Crystal, Space group, System, Method, Remark, Result, experiment
GeSc2Se2Te2, R3m, at 2 GPa, PBE+D3(BJ), -, lattice parameter a 3.689 Å; unit-cell parameter c 44.58 Å; density 5.458 g/cc; mean NN distance 2.668 Å; shortest Ge–neighbor distance in the first coordination shell 2.580 Å; longest Ge bond length in the first coordination shell 2.825 Å, -
SnSi4CGe4, R3m, external pressure of 3 GPa, DFT (LDA), -, lattice parameter a 3.761 Å; unit-cell parameter c 46.95 Å; density 4.622 g/cc; mean NN distance 2.242 Å; shortest C–neighbor distance in the first coordination shell 1.879 Å; longest C bond length in the first coordination shell 1.879 Å, -
Chevrel phase Mo6InS8, -, "(0001) biaxial strain, ε = -2.25%", DFT (PBEsol), -, lattice parameter a 9.000 Å; unit-cell parameter c 11.32 Å; density 5.940 g/cc; mean NN distance 2.410 Å; shortest In–neighbor distance in the first coordination shell 2.718 Å; longest In bond length in the first coordination shell 2.718 Å, "unstrained Mo6InS8 (rhombohedral, R-3): a = 9.46, c = 10.68 Å (hexagonal axes)"
GaB5N3P3, P-6m2, external pressure of 0.5 GPa, rev-vdW-DF2, -, lattice parameter a 3.031 Å; unit-cell parameter c 19.62 Å; density 2.752 g/cc; mean NN distance 1.751 Å; shortest Ga–neighbor distance in the first coordination shell 1.750 Å; longest Ga bond length in the first coordination shell 1.750 Å, -
Au5Bi, R32, -, DFT (PBE), -, lattice parameter a 5.480 Å; density 16.46 g/cc; mean NN distance 2.906 Å, -
Ga4PAsSb2, Cm, +0.8% biaxial strain in the (001) plane, DFT (PBEsol), -, lattice parameter a 13.74 Å; b lattice parameter 4.160 Å; unit-cell parameter c 7.109 Å; density 5.221 g/cc; mean NN distance 2.469 Å; shortest As–neighbor distance in the first coordination shell 2.468 Å, -
MoCrO4, Cmm2, +1% uniaxial strain along [100], DFT (PBE), -, lattice parameter a 6.614 Å; b lattice parameter 6.750 Å; unit-cell parameter c 2.851 Å; density 5.530 g/cc; mean NN distance 1.952 Å; shortest O–neighbor distance in the first coordination shell 1.942 Å, -
Ge3Sn3N8, Pm, uniaxially strained by -2% along [001], DFT (PBE), -, lattice parameter a 8.513 Å; b lattice parameter 3.287 Å; unit-cell parameter c 8.369 Å; density 5.527 g/cc; mean NN distance 1.912 Å; shortest N–neighbor distance in the first coordination shell 1.849 Å, -
cubic Laves phase MgCu2, -, -, DFT (PBEsol), -, lattice parameter a 6.942 Å; density 6.013 g/cc; mean NN distance 2.595 Å, "a = 7.04 Å (Cu2Mg type (C15)), density 5.7924 g/cm³ (single crystal, 200 K)"
SnPtS2Se2, Pm, "(001) biaxial strain, ε = +4.5%", PBE+D3(BJ), -, lattice parameter a 6.703 Å; b lattice parameter 3.876 Å; unit-cell parameter c 9.950 Å; density 6.883 g/cc; mean NN distance 2.584 Å; shortest Pt–neighbor distance in the first coordination shell 2.481 Å, -
CdZnW2O8, P2, -, DFT (PBE), -, lattice parameter a 4.910 Å; b lattice parameter 5.973 Å; unit-cell parameter c 5.050 Å; density 7.553 g/cc; mean NN distance 1.906 Å; lattice angle β of the conventional cell 91.14 deg, -
NiAs-type barium oxide, -, "(0001) biaxial strain, ε = +0.5%", DFT (PBE), -, lattice parameter a 3.831 Å; unit-cell parameter c 6.629 Å; density 6.044 g/cc; mean NN distance 2.764 Å; shortest Ba–neighbor distance in the first coordination shell 2.764 Å; longest Ba bond length in the first coordination shell 2.764 Å, "unstrained BaO (cubic, Fm-3m): density 5.992 g/cm³ (single crystal, 298 K)"
WTiMo2Te8, Cm, -, rev-vdW-DF2, -, lattice parameter a 28.34 Å; b lattice parameter 3.569 Å; unit-cell parameter c 6.215 Å; density 7.823 g/cc; mean NN distance 2.738 Å; lattice angle β of the conventional cell 102.7 deg, -
B20 cobalt monosilicide, P213, -, DFT (PBE), -, lattice parameter a 4.429 Å; density 6.652 g/cc; mean NN distance 2.316 Å; shortest Co–neighbor distance in the first coordination shell 2.316 Å; longest Co bond length in the first coordination shell 2.724 Å, "a = 4.447 Å (FeSi type (B20), X-ray diffraction), density 6.592 g/cm³ (FeSi type, X-ray)"
MgZnSn2O6, R3, "(0001) biaxial strain, ε = +1%", DFT (PBEsol), -, lattice parameter a 5.344 Å; unit-cell parameter c 13.98 Å; density 6.096 g/cc; mean NN distance 2.046 Å; shortest Zn–neighbor distance in the first coordination shell 2.040 Å; longest Zn bond length in the first coordination shell 2.040 Å, -
Fe7Co, P-6m2, -, DFT (PBEsol), -, lattice parameter a 2.428 Å; unit-cell parameter c 15.38 Å; density 9.519 g/cc; mean NN distance 2.371 Å, -
CrWN2, P-3m1, uniaxially strained by -1% along [0001], DFT (PBEsol), doubtful, lattice parameter a 2.780 Å; unit-cell parameter c 5.335 Å; density 12.27 g/cc; mean NN distance 2.058 Å; shortest W–neighbor distance in the first coordination shell 2.148 Å; longest W bond length in the first coordination shell 2.148 Å, -
PCoO3, P4mm, external pressure of 5 GPa, DFT (PBEsol), -, lattice parameter a 3.512 Å; unit-cell parameter c 3.893 Å; density 4.770 g/cc; mean NN distance 1.840 Å, -
cubic K3Sb, Fm-3m, -, DFT (LDA), -, lattice parameter a 8.190 Å; density 2.890 g/cc; mean NN distance 3.546 Å; shortest Sb–neighbor distance in the first coordination shell 3.546 Å; longest Sb bond length in the first coordination shell 3.546 Å, "a = 8.49 Å, density 2.59 g/cm³ (cubic, BiF3 type, X-ray density)"
W3Fe20C6, Fm-3m, -, DFT (PBE), -, lattice parameter a 10.50 Å, -
Ca2FeSbO6, P21/m, "(100) biaxial strain, ε = +1.5%", DFT (PBE), not the ground state, lattice parameter a 5.439 Å; b lattice parameter 7.885 Å; unit-cell parameter c 5.752 Å; density 4.763 g/cc; mean NN distance 2.083 Å; shortest Sb–neighbor distance in the first coordination shell 1.997 Å, -
Pt4S3Se4Te, Pm, "(001) biaxial strain, ε = +1%", rev-vdW-DF2, -, lattice parameter a 7.415 Å; b lattice parameter 3.717 Å; unit-cell parameter c 9.464 Å; density 8.405 g/cc; mean NN distance 2.389 Å; shortest Te–neighbor distance in the first coordination shell 2.598 Å, -
Rb6MnFeO5, Cm, -, PBE+U, -, lattice parameter a 7.142 Å; b lattice parameter 12.34 Å; unit-cell parameter c 7.104 Å; lattice angle β of the conventional cell 90.10 deg, -
cubic perovskite YAlO3, Pm-3m, at 10 GPa, DFT (PBEsol), -, lattice parameter a 3.620 Å; density 5.737 g/cc; mean NN distance 1.960 Å; shortest O–neighbor distance in the first coordination shell 1.810 Å; longest O bond length in the first coordination shell 1.810 Å; dilatation ΔV/V -4.157 %, "YAlO3 (perovskite, Pnma) at ambient pressure: density 5.37 g/cm³ (single crystal)"